Simulation summary

AsSe2 [No. 12] was studied in HSE06+D3, where its calculated band gap equals 1.2 eV. orthorhombic-I zirconium dioxide (+3% [010]/[001] shear strain) was studied in evGW@r²SCAN, where its calculated band gap equals 5.7 eV. Experimentally, unstrained ZrO2 (P21/c) has a band gap of 5.5 eV. AuPb [No. 194] was studied in HSE, where its density of states within about 0.2 eV of the Fermi level equals 0.344 states/eV per atom, its mean Fermi velocity equals 11.82 10⁵ m/s, its shear modulus (Hill average) equals 15.94 GPa, its Young's modulus (Hill average) equals 44.28 GPa, its elastic constant C11 equals 77.22 GPa and its elastic constant C12 equals 61.75 GPa. Within r²SCAN, PtPdHgIn [No. 47] (under 8 GPa) is found to have a longest distance from Pt to its first shell of neighbours of 2.992 Å and a change in volume of -4.652 %. Rb2PtBrCl2I [No. 38] was studied in PET-OMat-S (machine-learned potential), where its shear modulus (Hill average) equals 5.44 GPa, its Young's modulus (Hill average) equals 13.67 GPa, its Poisson's ratio (Hill average) equals 0.257, its longitudinal speed of sound in a polycrystal equals 2.039 km/s, its transverse speed of sound in a polycrystal equals 1.167 km/s and its elastic Debye temperature equals 114.6 K. Within r²SCAN, gamma-Na2UF6 is found to have a net moment of 0.2 μB per atom. Within LDA, CsMnOsO6 [No. 162] is found to have a density of states within about 0.4 eV of the Fermi level of 0.441 states/eV per atom, a spin polarisation near the Fermi level of 17.97 % and a largest spin moment on one atom of 1.654 μB. Within HSE, H4NiO2I2 [Pmna] (at 2.5 GPa) is found to have a net moment of 0.2 μB per atom. Within r²SCAN+D3(BJ), silver tricyanomethanide (AgC4N3) [No. 46] (biaxial ε_∥ = -0.8%, (010) plane) (remark: doubtful) is found to have a hole mass (harmonic mean over directions) of 1.450 m_e. Ba2TlSbO6 [R-3] was studied in GGA-PBEsol, where its hole mass (harmonic mean over directions) equals 1.761 m_e. Within GGA-PBEsol, HgInSb [No. 12] is found to have a density of 9.375 g/cm³, a mean distance to the nearest neighbour of 2.996 Å, a lattice constant a of 6.506 Å, a lattice constant b of 5.981 Å, a lattice constant c of 8.143 Å and a β of the conventional cell of 102.2 °. Within HSE, Cd2Nb2O7 [C2/m] (on the lattice of Ca2Nb2O7) is found to have a calculated band gap of 4.8 eV. IrCuAl2 [No. 67] was studied in WC, where its density of states within about 0.2 eV of the Fermi level equals 0.082 states/eV per atom. Within GGA-PBEsol, FrKNaBi [No. 164] (same cell size and shape as FrKNaSb) is found to have an elastic constant C44 of 8.33 GPa, a Poisson's ratio (Hill average) of 0.259, a longitudinal speed of sound in a polycrystal of 2.225 km/s, a transverse speed of sound in a polycrystal of 1.269 km/s and an elastic Debye temperature of 121.1 K. diplatinum silicide (Pt2Si) [No. 139] was studied in HSEsol, where its calculated band gap equals 0.0 eV. HfTa2Ge2 [No. 127] was studied in HSEsol+SOC, where its density of states within about 0.2 eV of the Fermi level equals 0.175 states/eV per atom.